{"formula": "InSbSe2Te", "sg": "R3m", "case": "under biaxial strain of +2% in the (0001) plane, other dimensions fixed", "xc": "GW (G₀W₀@PBE)", "calculated band gap E_g [eV]": 0.45}
{"formula": "ordered Sn0.5Si0.5O2", "sg": "F-43m", "xc": "GW (G₀W₀@PBE)", "calculated band gap E_g [eV]": 5.69}
{"formula": "ZrNI", "sg": "R-3m", "xc": "r2SCAN+rVV10", "calculated band gap E_g [eV]": 0.97}
{"formula": "Ru2N", "sg": "R-3m", "case": "under +5.4% shear between [0001] and [1-100]", "xc": "DFT (r2SCAN)", "calculated band gap E_g [eV]": 0.00}
{"formula": "KLiSbNbO6", "sg": "R3", "xc": "DFT (PBE)", "calculated band gap E_g [eV]": 2.42}
{"formula": "chalcopyrite MgSiN2", "case": "uniaxial strain ∥ [001]: +0.8%", "xc": "hybrid DFT (HSE06)", "calculated band gap E_g [eV]": 4.70, "experiment": "unstrained MgSiN2 (wurtzite-type superstructure, orthorhombic, Pna21): band gap 5.6 eV (powder, X-ray absorption and emission spectroscopy)"}
{"formula": "Cd2SnGeO6", "sg": "R3", "case": "in the Zn2SnGeO6 lattice", "xc": "HSE06@PBE", "calculated band gap E_g [eV]": 3.84}
{"formula": "ordered Mg0.5Zn0.5O", "sg": "R3m", "xc": "AM05", "calculated band gap E_g [eV]": 1.79, "experiment": "Mg0.5Zn0.5O (alloy): band gap 4.5 eV (film)"}
{"formula": "Sc5AlN6", "sg": "P2/m", "case": "-3% [001] uniaxial strain, lateral dimensions fixed", "xc": "DFT (PBE)", "calculated band gap E_g [eV]": 0.00}
{"formula": "ordered Sn0.5Ge0.5O", "sg": "P4/nmm", "xc": "HSE06@PBE", "calculated band gap E_g [eV]": 0.94}
{"formula": "GaBN2", "sg": "R3m", "xc": "GW (G₀W₀@PBE)", "calculated band gap E_g [eV]": 4.10}
{"formula": "InAl4P5", "sg": "R3m", "case": "-3% uniaxial strain along [0001]", "xc": "hybrid DFT (HSE06)", "calculated band gap E_g [eV]": 1.88}
{"formula": "Ca3ZnF8", "sg": "Cmmm", "case": "(100) plane strained biaxially by -2.4%", "xc": "DFT (PBE)", "calculated band gap E_g [eV]": 5.65}
{"formula": "GaB3P4", "sg": "P-43m", "case": "P-43m-type ordering", "xc": "DFT (PBE)", "calculated band gap E_g [eV]": 0.40}
{"formula": "Si3GeSn2", "sg": "Imm2", "case": "uniaxial strain ∥ [010]: +2%", "xc": "SCAN", "calculated band gap E_g [eV]": 0.22}
{"formula": "BaAl2ZrO6", "sg": "R32", "xc": "HSE06@PBE", "calculated band gap E_g [eV]": 5.00}